DFT results

With DFT (LDA), we obtain for ZnHgSeTe [R3m] an atomic volume of 27.4 A^3/atom.

Calculations on β′-AuZn with DFT (LDA) yield a density of states within about 0.2 eV of the Fermi energy of 0.234 states/eV per atom and a mean Fermi speed of 15.28 10⁵ m/s.

Calculations on ZrAl₂CaO₆ [I4̄2m] (under an applied pressure of 5 GPa) with rigid-ion Morse (force field) yield an atomic volume of 9.7 A^3/atom.

With optB88-vdW, we obtain for SnZnS₂ [P4mm] an atomic volume of 23.9 A^3/atom.

Calculations on a 2D sheet of Sb₂Te₃ (both in-plane lattice constants changed by +2%) with DFT (PBE) yield a minimum optical phonon frequency ω_min at the Γ point (imaginary modes negative) of 43.61 cm^-1.

Calculations on Bi₂LaLiO₇ [I4̄m2] with PW91 (remark: doubtful) yield a density of states within about 0.4 eV of the Fermi energy of 0.163 states/eV per atom.

With HSEsol, we obtain for a sheet of AsSbSeTe2 a calculated band gap of 1.01 eV.

Calculations on Al₅GaP₆ [Cm] (under biaxial strain of +1% in the (100) plane) with GLLB-SC yield a direction-averaged hole mass mh (harmonic mean) of 0.418 m_0.

With DFT (LDA), we obtain for CaPd5 [P6/mmm] (on the lattice of SrPd5) a mean nearest-neighbor separation of 2.717 Å and an average nearest-neighbor distance at the 18-coordinate Ca site of 3.303 Å.

With DFT (r2SCAN), we obtain for Zn₂Cd₂S₃Se [P3m1] a cell parameter a of 4.020 Å, a c of 13.27 Å, a density of 4.745 g cm⁻³ and a mean nearest-neighbor separation of 2.435 Å.

With hybrid DFT (HSE06), we obtain for a 2D sheet of WPCl (remark: doubtful) a valence band maximum below the vacuum level of 6.88 eV.

With DFT (PBEsol), we obtain for BiLiO₃ [R3c] (remark: without LO-TO splitting) an ω_max(Γ) of 613 cm^-1.

Calculations on Nb3MoCo12 [P4/mmm] (-1% biaxial strain in the (001) plane) with DFT (PBE) yield a cell parameter a of 7.166 Å, a c of 3.648 Å, a density of 9.591 g cm⁻³, a mean nearest-neighbor separation of 2.514 Å, a shortest Mo–neighbor distance in the first coordination shell of 2.501 Å and a longest Mo–X distance (X = first-shell neighbor) of 2.531 Å.

With MACE-MPA-0 (machine-learned potential), we obtain for Ni₆VHf [P6̄m2] a minimum optical phonon frequency ω_min at the Γ point (imaginary modes negative) of 106.5 cm^-1.

Calculations on AgSr₂O₄ [I4/mmm] (uniaxially strained by +1.5% along [100], zero transverse strain) with PET-OMat-S (machine-learned potential) yield an E(ε) − E(0) of 1.979 meV atom⁻¹ and a longitudinal stress in uniaxial tension (+) or compression (−) of 2.717 GPa.

Calculations on Zn₄Mn₃Mo [P4/mmm] with DFT (r2SCAN) yield a density of states within about 0.2 eV of the Fermi energy of 0.533 states/eV per atom, a near-EF spin polarization of -14.75 % and a maximum site-projected spin moment of 3.559 Bohr magnetons.

Calculations on MnCdTe₂ [Cm] with DFT (PBEsol) (remark: doubtful) yield a CBM effective mass of 1.62 m_0.

With DFT (PBEsol), we obtain for ScN [P6₃/mmc] an atomic volume of 11.6 A^3/atom. As measured, ScN (Fm-3m) has a volume of 10.94 Å³/atom (diffraction).

Calculations on a sheet of NiO (+2.4% uniaxial strain in its plane, at right angles to a shortest lattice vector, other dimensions held) with WC yield a density of states within about 0.2 eV of the Fermi energy of 0.680 states/eV per atom, a near-EF spin polarization of -42.22 % and a maximum site-projected spin moment of 0.883 Bohr magnetons.

With DFT (PBE), we obtain for Pt2Pd2GeSi3 [Pm] a formation energy per atom of -0.54 eV/atom.

With PW91, we obtain for Sn₂Mn₅ScC₂ [I4/mmm] a net magnetic moment μ of 1.56 μ_B/atom.

Calculations on Zn₅HgSe₆ [Pm] (under biaxial strain of +2% in the (001) plane) with DFT (r2SCAN) yield a longest Hg–X distance (X = first-shell neighbor) of 2.657 Å and a lattice strain Δd/d0 of the (001) planes of -1.328 %.

With PET-OMat-S (machine-learned potential), we obtain for LT-PtTiGe (remark: without LO-TO splitting) an ω_max(Γ) of 234 cm^-1.

With DFT (LDA), we obtain for In2AuSb3 [P-3m1] (on the lattice of In2GaSb3) a density of states within about 0.2 eV of the Fermi energy of 0.548 states/eV per atom.

Calculations on wurtzite AlP [P6₃mc] with GW (G0W0@PBE) yield a calculated band gap of 2.78 eV. In experiments on AlP (F-43m), the band gap is 2.45 eV (300 K, indirect).

With MACE-MPA-0+D3(BJ) (machine-learned potential), we obtain for 1T-SnSe₂ (under biaxial strain of +1% in the (0001) plane) an atomic volume of 26.1 A^3/atom. As measured, unstrained SnSe2 (P-3m1) has a volume of 25.74 Å³/atom (diffraction).

Calculations on ZnSrH₄ [P4/mmm] with DFT (PBE) yield a formation energy per atom of 0.07 eV/atom.

Calculations on InAg [R3̄m] with DFT (PBEsol) yield a density of 9.239 g cm⁻³, a mean nearest-neighbor separation of 2.941 Å, a cell parameter a of 3.168 Å, a c of 13.82 Å and an average nearest-neighbor distance at the 6-coordinate Ag site of 2.941 Å.

With mBJ, we obtain for TaCrO₄ [I4₁md] (ferromagnetic) a maximum site-projected spin moment of 2.752 Bohr magnetons.

With MACE-MPA-0 (machine-learned potential), we obtain for Pb₂SSe [R3̄m] a C44 of 33.22 GPa, a Poisson's ratio from the Hill-averaged bulk and shear moduli of 0.290, a polycrystalline longitudinal elastic wave velocity vl of 3.173 km s⁻¹, a transverse wave speed cT in a polycrystalline solid of 1.726 km s⁻¹ and a Debye temperature from elastic constants of 187.2 K.

Calculations on rhombohedral LaAlO3 [R-3c] (-0.8% biaxial strain in the (0001) plane) with optB88-vdW yield a CBM effective mass of 0.76 m_0.

Calculations on AlTa₂N₃ [Immm] (under an applied pressure of 8 GPa) with DFT (r2SCAN) yield a density of states within about 0.2 eV of the Fermi energy of 0.246 states/eV per atom.